Computed values

Task: estimate the PBEsol result for IrRh<sub>2</sub>Al<sub>3</sub> (space group C2/m, monoclinic) (remark: doubtful: the average over energy may be far from the value at the Fermi level itself, and can even change the other way).
Answer: DOS near E<sub>F</sub> (about ±0.4 eV) 0.283 states/eV per atom

Q: What does PBEsol give for ZrW<sub>3</sub>Si<sub>8</sub> (space group Cm, monoclinic)?
A: The DOS near E<sub>F</sub> (about ±0.4 eV) is 0.415 states/eV per atom.

Q: What does PBEsol give for CdFeTe<sub>2</sub> (space group P-4m2, tetragonal) (biaxial ε<sub>∥</sub> = +2%, (001) plane) (remark: doubtful)?
A: The DOS near E<sub>F</sub> (about ±0.4 eV) is 0.729 states/eV per atom.

Task: estimate the r2SCAN+rVV10 result for FeNi<sub>2</sub>O<sub>4</sub> (space group Fd-3m, cubic) (biaxial ε<sub>∥</sub> = +1.5%, (001) plane) (remark: doubtful).
Answer: DOS near E<sub>F</sub> (about ±0.4 eV) 0.766 states/eV per atom

Task: estimate the rev-vdW-DF2 result for δ-MoN (space group P63mc) (+1.5% biaxial strain in the (0001) plane).
Answer: DOS near E<sub>F</sub> (about ±0.4 eV) 0.384 states/eV per atom

Task: estimate the PBEsol result for Y3Sc2InAs6 (space group P3m1).
Answer: DOS near E<sub>F</sub> (about ±0.4 eV) 0.208 states/eV per atom, arithmetic mean of the Voigt and Reuss shear moduli 43.19 GPa, Young's modulus E in the Hill approximation 110.6 GPa, single-crystal elastic constant C11 144.7 GPa, single-crystal elastic constant C12 46.73 GPa and single-crystal elastic constant C13 59.42 GPa

Q: What does PBEsol give for ZrTi7N8 (space group P2/m)?
A: The DOS near E<sub>F</sub> (about ±0.4 eV) is 0.396 states/eV per atom.

Task: estimate the LDA result for WTe2 (space group Pmn21) (-3.6% biaxial strain in the (001) plane).
Answer: DOS near E<sub>F</sub> (about ±0.4 eV) 0.262 states/eV per atom

Task: estimate the PBE result for Pt2CoNiSi8 (space group R3m).
Answer: DOS near E<sub>F</sub> (about ±0.4 eV) 0.225 states/eV per atom

Q: What does vdW-DF-cx give for Co<sub>2</sub>RhNiP<sub>2</sub> (space group P-62m, hexagonal) (at 5 GPa) (remark: doubtful)?
A: The DOS near E<sub>F</sub> (about ±0.4 eV) is 0.805 states/eV per atom and the spin polarisation in the vicinity of the Fermi level is -14.01 %.

Task: estimate the r2SCAN result for Ta<sub>3</sub>Mo<sub>2</sub>CrN<sub>6</sub> (space group P3m1, trigonal) (+1% biaxial strain parallel to (0001), zero out-of-plane strain).
Answer: DOS near E<sub>F</sub> (about ±0.4 eV) 0.434 states/eV per atom

Task: estimate the PBE+D3(BJ) result for Pt<sub>4</sub>S<sub>4</sub>Se<sub>3</sub>Te (space group P3m1, trigonal) (lattice fixed to that of Mo<sub>4</sub>S<sub>4</sub>Se<sub>3</sub>Te).
Answer: DOS near E<sub>F</sub> (about ±0.4 eV) 0.616 states/eV per atom

Task: estimate the r2SCAN result for W<sub>2</sub>GeSi<sub>3</sub> (space group P2/m, monoclinic).
Answer: DOS near E<sub>F</sub> (about ±0.4 eV) 0.123 states/eV per atom

Q: What does PBE give for HfSnTe8Zr2 (space group P2/m)?
A: The DOS near E<sub>F</sub> (about ±0.4 eV) is 0.416 states/eV per atom.

Task: estimate the r2SCAN result for NbMoAl10 (space group R-3).
Answer: DOS near E<sub>F</sub> (about ±0.4 eV) 0.203 states/eV per atom

Q: What does r2SCAN give for SbB<sub>2</sub>As<sub>3</sub> (space group Cmc2<sub>1</sub>, orthorhombic) (at 16 GPa)?
A: The DOS near E<sub>F</sub> (about ±0.4 eV) is 0.165 states/eV per atom.

Task: estimate the r2SCAN result for TiNb<sub>4</sub>VN<sub>6</sub> (space group P3m1, trigonal).
Answer: DOS near E<sub>F</sub> (about ±0.4 eV) 0.527 states/eV per atom

Q: What does r2SCAN give for TiTaNb<sub>2</sub>Co<sub>8</sub> (space group R3m, rhombohedral) (+3% biaxial strain parallel to (0001), zero out-of-plane strain)?
A: The DOS near E<sub>F</sub> (about ±0.4 eV) is 1.461 states/eV per atom, the total energy per atom referenced to zero strain is 36.69 meV atom⁻¹ and the average in-plane stress (σ<sub>xx</sub> + σ<sub>yy</sub>)/2 (tensile > 0) is 15.25 GPa.

Q: What does GFN1-xTB (tight binding) give for ReNb<sub>3</sub>S<sub>4</sub>Se<sub>4</sub> (space group P3m1, trigonal)?
A: The DOS near E<sub>F</sub> (about ±0.4 eV) is 0.951 states/eV per atom.

Task: estimate the PBE result for Ag<sub>3</sub>AsO<sub>4</sub> (space group P-43n, cubic) (remark: doubtful).
Answer: DOS near E<sub>F</sub> (about ±0.4 eV) 0.081 states/eV per atom

Q: What does PBE give for TaZr<sub>2</sub>Si<sub>3</sub>C<sub>6</sub> (space group P3m1, trigonal) (remark: doubtful: the average over energy may be far from the value at the Fermi level itself, and can even change the other way)?
A: The DOS near E<sub>F</sub> (about ±0.4 eV) is 0.185 states/eV per atom.

Q: What does PBE give for Sb (space group R-3m, rhombohedral) (initialized in the P21/m phase) (remark: doubtful)?
A: The DOS near E<sub>F</sub> (about ±0.4 eV) is 0.424 states/eV per atom.

Task: estimate the rev-vdW-DF2 result for Pt<sub>7</sub>PdGeSi<sub>7</sub> (space group Pm, monoclinic) (-0.75% uniaxial strain parallel to [001]).
Answer: DOS near E<sub>F</sub> (about ±0.4 eV) 0.270 states/eV per atom

Q: What does optB86b-vdW give for CoPtNi<sub>6</sub>Si<sub>8</sub> (space group Pm, monoclinic)?
A: The DOS near E<sub>F</sub> (about ±0.4 eV) is 0.279 states/eV per atom.

Task: estimate the PBEsol result for Hf<sub>2</sub>TiNbO<sub>8</sub> (space group Cm, monoclinic) (remark: doubtful).
Answer: DOS near E<sub>F</sub> (about ±0.4 eV) 0.311 states/eV per atom and spin polarisation in the vicinity of the Fermi level 30.02 %

Task: estimate the PBEsol result for GeCo (space group Pm-3m, cubic) (ISPIN = 1) (remark: doubtful).
Answer: DOS near E<sub>F</sub> (about ±0.4 eV) 1.044 states/eV per atom

Q: What does PBEsol give for TaNb<sub>3</sub>O<sub>8</sub> (space group Cmmm, orthorhombic)?
A: The DOS near E<sub>F</sub> (about ±0.4 eV) is 0.455 states/eV per atom.

Task: estimate the AM05 result for CrVO<sub>4</sub> (space group Pmn2<sub>1</sub>, orthorhombic) (lattice fixed to that of CrNbO<sub>4</sub>).
Answer: DOS near E<sub>F</sub> (about ±0.4 eV) 0.478 states/eV per atom and max. atomic spin moment m<sub>s</sub> 2.267 μ_B
As measured, unstrained CrVO4 (Cmcm) has an ordered moment of 2.1 μB (powder, for Cr, 4.2 K, low-resolution neutron diffraction).

Q: What does PBEsol give for W<sub>3</sub>VGeSi<sub>7</sub> (space group I4mm, tetragonal)?
A: The DOS near E<sub>F</sub> (about ±0.4 eV) is 0.250 states/eV per atom.

Task: estimate the rev-vdW-DF2 result for Bi3Sb3Se4S2 (space group P3m1) (at 1.5 GPa).
Answer: DOS near E<sub>F</sub> (about ±0.4 eV) 0.170 states/eV per atom

Q: What does PBE give for L11 CoPt (space group R-3m) (spins ferromagnetic)?
A: The DOS near E<sub>F</sub> (about ±0.4 eV) is 1.092 states/eV per atom, the spin polarisation in the vicinity of the Fermi level is -61.91 % and the max. atomic spin moment m<sub>s</sub> is 1.897 μ_B.
When CoPt (CuAuI type, P4/mmm) is measured, the ordered moment is 1.6 μB (for Co, atomically ordered).

Q: What does WC give for Mn<sub>2</sub>PtNi<sub>9</sub> (space group P4/mmm, tetragonal)?
A: The DOS near E<sub>F</sub> (about ±0.4 eV) is 1.259 states/eV per atom, the spin polarisation in the vicinity of the Fermi level is -21.52 % and the max. atomic spin moment m<sub>s</sub> is 3.264 μ_B.